Simulation summary

According to r2SCAN, PrMg2Rh2Zn2 [P4_2/mnm, no. 136] has a volume of 17.8 Å³/atom.

At the r2SCAN level, SrB4O7 [Pmn21] shows a volume of 8.4 Å³/atom. As measured, it has a volume of 8.37 Å³/atom (diffraction).

At the r2SCAN level, In2GeP2 [R3m] shows a density of 4.79 g/cm³, an energy above competing phases of 23 meV/atom and a cohesive energy of 3.37 eV/atom.

At the PBE level, ScVNi2Si2 [Pmn2_1, no. 31] shows a net moment of 0.00 μB/atom.

According to r2SCAN+rVV10, CsCd4Sb3 [P4/mmm, no. 123] has a bulk modulus of 27 GPa.

According to r2SCAN+U, Ca3Co3Fe2O12 [I41/acd] has a volume of 11.4 Å³/atom.

According to r2SCAN, SmMgSn [I4/mmm, no. 139] (remark: 4f moments left out) has a net moment of 0.00 μB/atom.

At the r2SCAN level, K2CoMnS4 [Fddd] shows a volume of 24.5 Å³/atom.

According to r2SCAN+rVV10, Rb2HgO2 [I4/mmm] has a net moment of 0.00 μB/atom.

At the PBE level, RhRu2Sb3S3 [Pc] shows a net moment of 0.00 μB/atom.

At the r2SCAN linear response level, TiVO3 [R-3, no. 148] shows a magnon bandwidth by linear response of 196 meV.

According to r2SCAN, Cs3LiF4 [I-43m] has a net moment of 0.00 μB/atom.